MnAlF5 [Immm], +0.8% biaxial strain in the (100) plane
functional: r2SCAN+rVV10
volume: 12.2 Å³/atom
lab value: unstrained MnAlF5 (Cmcm): volume 12.03 Å³/atom (diffraction)

ZrIrPtZn [I-4m2]
functional: PET-OMat-S (machine-learned potential)
volume: 16.2 Å³/atom

KNaAg2C4N4 [P2/m], under 6 GPa pressure
functional: PET-OMat-S (machine-learned potential)
volume: 15.6 Å³/atom

Cd3Zn2S4Se [R3m]
functional: AM05
volume: 23.3 Å³/atom

CuGeAsTe [R3m]
functional: HSE06
volume: 24.6 Å³/atom

LuBrI2 [P21/m], +0.75% biaxial strain in the (010) plane
functional: rVV10
volume: 36.8 Å³/atom

TaNbW8Mo2 [P-1]
functional: SevenNet-l3i5 (machine-learned potential)
volume: 16.4 Å³/atom

Hf2GeN4 [I-42d]
functional: PBEsol
volume: 12.6 Å³/atom